DFT results

* TaPt3 (space group Pmmn), biaxial ε_∥ = -3%, (001) plane: DFT (PBEsol) volume 14.9 Å³ per atom [expt.: unstrained TaPt3 (Pmmn): volume = 15.39 Å³/atom (diffraction)]
* SnCdO2 (space group P4mm): r2SCAN+D3(BJ) volume 16.7 Å³ per atom